According to PBEsol, PbHfO3 (lead hafnium oxide) (P4mm) ([001] axis strained uniaxially by -1.6%) has an average volume per atom of 14 Å³/atom. In experiments on unstrained PbHfO3 (Pbam), the volume is 13.97 Å³/atom (diffraction).

At the vdW-DF-cx level, C15 ZrMo2 (Fd-3m) (+1.6% biaxial strain in the (001) plane) shows an average volume per atom of 18 Å³/atom. As measured, unstrained ZrMo2 (Fd-3m) has a volume of 18.20 Å³/atom (diffraction).

According to PET-MAD-S 1.6 (machine-learned potential), Ti8CN3 (P2/m) (+4.5% uniaxial strain along [010]) has an average volume per atom of 13 Å³/atom.

At the GFN1-xTB (tight binding) level, GeSi3C4 (P3m1) ([0001] axis strained uniaxially by -0.75%) shows an average volume per atom of 11 Å³/atom.

At the PBE level, MgCd3O4 (P3m1) (+0.5% uniaxial strain along [0001]) shows an average volume per atom of 16 Å³/atom.

At the MACE-MPA-0 (machine-learned potential) level, TiSi (titanium monosilicide) (Cmmm) shows an average volume per atom of 14 Å³/atom.

At the EAM (force field) level, PtCuAl (Imma) (remark: doubtful: it relaxed to a cell whose proportions differ from the given one's by over 8%) shows an average volume per atom of 14 Å³/atom.

According to PET-OMAD-S (machine-learned potential), Ta2HfW2C5 (C2/m) has an average volume per atom of 11 Å³/atom.

At the LDA level, Ge2As2Te5 (P-3m1) (+2% uniaxial strain along [11-20]) shows an average volume per atom of 26 Å³/atom.

According to MACE-MPA-0+D3(BJ) (machine-learned potential), 2H-stannic sulfide (P-3m1) has an average volume per atom of 22 Å³/atom.

At the PET-OMat-S (machine-learned potential) level, Ta2MoGeSi5 (Cm) shows an average volume per atom of 15 Å³/atom.

According to PET-OMAD-S (machine-learned potential), Hf2ZrTiO8 (I-42m) ([100] axis strained uniaxially by -1.6%) has an average volume per atom of 11 Å³/atom.